HSE06 gives Y3GaO6 [No. 146] a theoretical direct gap Eg,dir of 5.794 eV. When Y3GaO6 (Cmc21) is measured, the band gap is 5.49 eV (powder, UV-visible absorption).

PBEsol gives cubic CsSnI3 [Pm-3m] a formation enthalpy of -1.11 eV atom⁻¹.

MS2 gives rock-salt ScN [Fm-3m] a bulk modulus K of 220 GPa. Experimentally, it has a bulk modulus of 221 GPa (powder, synchrotron XRD in a diamond anvil cell to 53.9 GPa).

PBE gives HfNbSi2 [No. 65] a formation enthalpy of -0.38 eV atom⁻¹.

r²SCAN predicts that Ru3Pt [No. 44] has a distance from Ru to its farthest first-shell neighbor of 2.738 angstrom.

AM05 gives rubidium tribromide (RbBr3) [No. 139] a density of states within about 0.2 eV of the Fermi energy of 1.125 states/eV per atom and a mean Fermi speed of 3.171 10⁵ m/s.

LDA predicts that alpha-quartz germanium oxide [No. 152] has an energy per atom referenced to the P3221 structure of 0.00 meV/atom.

SevenNet-0 (machine-learned potential) predicts that Ti6AlN7 [No. 12] has a Hill shear modulus of 145.2 GPa, a Hill-averaged Young's modulus of 374.1 GPa, a ν_VRH of 0.288, a speed of sound (longitudinal, polycrystalline) of 9.751 km s⁻¹, a shear sound speed (polycrystalline) of 5.320 km s⁻¹ and an elastic-constant Debye temperature TD of 833.2 K.